We ran r2SCAN+rVV10 on hcp yttrium (P6_3/mmc, #194) ([11-20] axis strained uniaxially by -0.75%) and found that its DOS near EF (about ±0.2 eV) is 1.859 states/eV per atom, its mean Fermi speed is 2.795 10⁵ m/s, its strain energy Es is 0.417 meV per atom and its uniaxial stress (+ tensile, − compressive) is -0.509 GPa.
We ran PBE on PbSi5Ge6 (P3m1, #156) ([0001] axis strained uniaxially by +2%) and found that its a is 4.015 Å, its lattice constant c is 20.53 Å, its ρ_calc is 4.538 g/cm3, its average nearest-neighbor distance is 2.470 Å, its shortest bond length from Ge to its first coordination sphere is 2.427 Å and its maximum first-shell bond length around germanium is 2.846 Å.
When Li2AuGa (F-43m) (at 5 GPa) is calculated with PET-OMAD-S (machine-learned potential), the average volume per atom is 13.5 Å3/atom. Experimentally, Li2AuGa (F-43m) at ambient pressure has a volume of 14.81 Å³/atom (diffraction).
We ran HSE06+D3(BJ) on a free-standing 2D crystal of WSTe (remark: doubtful) and found that its VBM depth below vacuum is 5.59 eV.
We ran optB88-vdW on SiO2 (I4/mcm) and found that its average volume per atom is 12.0 Å3/atom. Experiment gives SiO2 (P3221) a volume of 12.54 Å³/atom (diffraction).
When Ni2SeO (P4/mmm, #123) is calculated with WC (remark: doubtful), the net magnetic moment μ is 0.21 μB/atom.
When CdI2 (R-3m) is calculated with PBE+D3(BJ), the C33 is 22.01 GPa, the C44 is 5.96 GPa and the VRH Poisson's ratio is 0.279. Experiment gives CdI2 (CdI2 type, P-3m1) a Poisson's ratio of 0.305 (298 K, Hill average from single-crystal constants, Brillouin scattering).
We ran PBEsol on Pb4S2SeTe (Cmmm, #65) ([010] axis strained uniaxially by -2%) and found that its average volume per atom is 27.9 Å3/atom.
We ran HSE06 on a free-standing 2D crystal of zinc selenide and found that its electron affinity is 4.61 eV.
When Sn2GeSe6 (P-31m, #162) (-1.2% equibiaxial strain in (0001)) is calculated with r2SCAN+D3(BJ), the lattice strain Δd/d0 of the (0001) planes is 0.923 %.
We ran PBEsol on GeSi3O8 (P321) (+1% biaxial strain in the (0001) plane) and found that its average volume per atom is 16.6 Å3/atom.
We ran PBE on ZrPbS (P4/nmm) (-4.5% biaxial strain in the (001) plane) and found that its DOS at EF is 0.407 states/eV per atom and its average in-plane stress (tensile positive) is -11.02 GPa.
We ran AM05 on HfZrO4 (Pc) (+1% uniaxial strain along [010]) and found that its average volume per atom is 11.1 Å3/atom.
When PbGe2Se3 (P-3m1, #164) (lattice fixed to that of PbSn2Se3) is calculated with LDA (VWN)+SOC, the theoretical minimum direct band gap is 0.259 eV.
We ran PBEsol on MgZn2S2Se (P3m1, #156) and found that its theoretical minimum direct band gap is 1.731 eV.
We ran SevenNet-l3i5 (machine-learned potential) on Zr3TiO8 (Amm2, #38) ([100] axis strained uniaxially by -0.5%) and found that its average volume per atom is 11.4 Å3/atom.